{"compound": "GdSnN (gadolinium tin nitride)", "space_group": "P4/nmm, no. 129", "system": "external pressure of 2 GPa", "method": "HSEsol", "remark": "without LO-TO splitting", "ω_max(Γ) [1/cm]": 550}
{"compound": "Mg-Zr-Ni compound MgZrNi₄", "space_group": "F4̄3m, no. 216", "method": "r²SCAN", "remark": "without LO-TO splitting", "ω_max(Γ) [1/cm]": 352}
{"compound": "GaAlPSb", "space_group": "Pmm2, no. 25", "method": "r²SCAN", "remark": "without LO-TO splitting", "ω_max(Γ) [1/cm]": 397}
{"compound": "GeSi₃C₃Sn", "space_group": "Pmm2, no. 25", "method": "rVV10", "remark": "without LO-TO splitting", "ω_max(Γ) [1/cm]": 812}
{"compound": "In3AlNP3", "space_group": "Cm", "system": "+3.6% shear strain between [001] and [010]", "method": "MACE-MPA-0 (machine-learned potential)", "remark": "without LO-TO splitting", "ω_max(Γ) [1/cm]": 489}
{"compound": "V2GaC", "space_group": "P63/mmc", "system": "+3% biaxial strain in the (0001) plane", "method": "HSE06", "remark": "without LO-TO splitting", "ω_max(Γ) [1/cm]": 687}
{"compound": "NaIrTe₂ (sodium iridium telluride)", "space_group": "P3̄m1, no. 164", "method": "PET-OMAD-S (machine-learned potential)", "remark": "without LO-TO splitting", "ω_max(Γ) [1/cm]": 181}
{"compound": "Sr₂PtSe (strontium platinum selenide)", "space_group": "R3̄m, no. 166", "method": "PBEsol", "remark": "without LO-TO splitting", "ω_max(Γ) [1/cm]": 164}
{"compound": "ordered CdSe₀.₂₅Te₀.₇₅", "space_group": "Pm, no. 6", "method": "Stillinger-Weber (force field)", "remark": "without LO-TO splitting", "ω_max(Γ) [1/cm]": 232}
{"compound": "Ba₃FeBi₂O₉ (barium iron bismuth oxide)", "space_group": "P3̄m1, no. 164", "system": "applied [112̄0]–[11̄00] shear of +2.25%", "method": "r²SCAN", "remark": "without LO-TO splitting", "ω_max(Γ) [1/cm]": 564}
{"compound": "MgIn2O4", "space_group": "R3m", "method": "r²SCAN", "remark": "without LO-TO splitting", "ω_max(Γ) [1/cm]": 653}
{"compound": "ordered Ga₀.₆₂₅Al₀.₃₇₅P", "space_group": "P3m1, no. 156", "method": "r²SCAN", "remark": "without LO-TO splitting", "ω_max(Γ) [1/cm]": 478}
{"compound": "LaYGa₂Ge₂ (lanthanum yttrium gallium germanide)", "space_group": "P3̄m1, no. 164", "method": "PBEsol", "remark": "without LO-TO splitting", "ω_max(Γ) [1/cm]": 260}
{"compound": "BaSi₆N₈O", "space_group": "Imm2, no. 44", "system": "-3.6% (001) biaxial strain, out-of-plane dimension fixed", "method": "r²SCAN", "remark": "without LO-TO splitting", "ω_max(Γ) [1/cm]": 1247}
{"compound": "Ba₃SnS₄ (barium tin sulfide)", "space_group": "Pmm2, no. 25", "system": "external pressure of 6 GPa", "method": "PBEsol", "remark": "without LO-TO splitting", "ω_max(Γ) [1/cm]": 283}
{"compound": "Nb-Au compound NbAu₃", "space_group": "P4/mmm, no. 123", "method": "HSE06", "remark": "without LO-TO splitting", "ω_max(Γ) [1/cm]": 199}
{"compound": "Ca₂AgCuP₂ (calcium silver copper phosphide)", "space_group": "P6̄m2, no. 187", "method": "LDA", "remark": "without LO-TO splitting", "ω_max(Γ) [1/cm]": 347}
{"compound": "WC-type RuB", "method": "HSE06", "remark": "without LO-TO splitting", "ω_max(Γ) [1/cm]": 550}
{"compound": "NiAs-type BaO", "space_group": "P6₃/mmc, no. 194", "system": "under uniaxial strain of +2.4% in the [11̄00] direction", "method": "r²SCAN", "remark": "without LO-TO splitting", "ω_max(Γ) [1/cm]": 429, "measured": "unstrained BaO (Fm-3m): highest zone-centre phonon = 146 cm⁻¹ (infrared TO mode)"}
{"compound": "rock-salt CdSe", "system": "biaxial ε∥ = +2.4%, (110) plane", "method": "HSE06", "remark": "without LO-TO splitting", "ω_max(Γ) [1/cm]": 81, "measured": "unstrained CdSe (wurtzite, P63mc): zone-centre TO phonon = 166 cm⁻¹ (single crystal, A1)"}
{"compound": "W₂P₃ (tungsten phosphide)", "space_group": "P6̄m2, no. 187", "method": "r²SCAN", "remark": "without LO-TO splitting", "ω_max(Γ) [1/cm]": 554}
{"compound": "Rb₂Ba₂AsSb", "space_group": "P4mm, no. 99", "method": "PET-MAD-S 1.6 (machine-learned potential)", "remark": "without LO-TO splitting", "ω_max(Γ) [1/cm]": 125}
{"compound": "ScTaO₄ (scandium tantalum oxide)", "space_group": "C2/c, no. 15", "system": "biaxial ε∥ = -2.4%, (001) plane", "method": "PBEsol", "remark": "without LO-TO splitting", "ω_max(Γ) [1/cm]": 830}
{"compound": "Zn₂P (zinc phosphide)", "space_group": "Fm3̄m, no. 225", "method": "PBEsol", "remark": "without LO-TO splitting", "ω_max(Γ) [1/cm]": 180}